DFT results

Mg3RhGa2 in Immm / GGA-PBEsol / compression modulus: 71 GPa
ordered In₀.₈Al₀.₂P in Imm2 / GGA-PBEsol / compression modulus: 70 GPa
Mo₃Al₂GaSb₃ in Fmm2 / GGA-PBEsol / compression modulus: 156 GPa
α-CdP₂ / GGA-PBEsol / compression modulus: 64 GPa
Li₂HfCl₆ in R3̄ / rVV10 / compression modulus: 20 GPa
AgAu₂In in P4/mmm / GGA-PBEsol / compression modulus: 126 GPa
Ti2SiGe in Amm2 / PET-OMAD-S (machine-learned potential) / compression modulus: 137 GPa
V₄WRu in P4/mmm / MACE-MPA-0 (machine-learned potential) / compression modulus: 266 GPa
FeCoNi in I4mm / GGA-PBEsol / compression modulus: 212 GPa; vs measured: FeCoNi (alloy, Fm-3m): bulk modulus 177 GPa (from single-crystal sound velocities)
ordered Al₀.₅Ga₁.₅Te₃ in P1 / B3LYP / compression modulus: 20 GPa
Ge3Si2C in I-4m2 / GGA-PBEsol / compression modulus: 98 GPa
NaTlSe₂ in P6̄m2 / WC / compression modulus: 30 GPa
SrB₂SiS₆ in P1 / GGA-PBEsol / compression modulus: 50 GPa
RuCo₂Al₃ in P4/mmm / GGA-PBEsol / compression modulus: 200 GPa
V₂PtGa in P4/mmm / GGA-PBEsol / compression modulus: 212 GPa
ScZrRuCo in F4̄3m / LDA / compression modulus: 177 GPa
LaPdCuGa in R3m / MACE-MPA-0 (machine-learned potential) / compression modulus: 67 GPa
HfNiSi in P4/nmm / HISS / compression modulus: 178 GPa
Na₂TlBiI₆ in R3 / GGA-PBEsol / compression modulus: 14 GPa
AlCuZn₂ in P6₃/mmc / PET-MAD-S 1.6 (machine-learned potential) / compression modulus: 94 GPa
Hf₂Rh₆C in Fm3̄m / MACE-MPA-0 (machine-learned potential) / compression modulus: 237 GPa
ordered Cs₁.₅KLi₀.₅Sb in R3̄m / GGA-PBEsol / compression modulus: 13 GPa
SrCa3Ag8 in Cm / SevenNet-l3i5 (machine-learned potential) / compression modulus: 47 GPa
MgBe₂Se₃ in Cc / PET-OMat-S (machine-learned potential) / compression modulus: 61 GPa
Ti₆Ga₂C in P6̄2m / GGA-PBEsol / compression modulus: 151 GPa
IrRhAgGa in F4̄3m / PET-OMAD-S (machine-learned potential) / compression modulus: 209 GPa
BiIn in P4/mmm / GGA-PBEsol / compression modulus: 48 GPa
LaTiAs2 in R-3m / GGA-PBEsol / compression modulus: 95 GPa
Ru₂CuAl₉ in P3̄m1 / HSE / compression modulus: 139 GPa
MgZr₃Ir₂NiAl₂ in Amm2 / GGA-PBEsol / compression modulus: 150 GPa
La₂SnSe in P4/mmm / MACE-MPA-0 (machine-learned potential) / compression modulus: 55 GPa
SrCuIn₂Ge in I4mm / SevenNet-l3i5 (machine-learned potential) / compression modulus: 48 GPa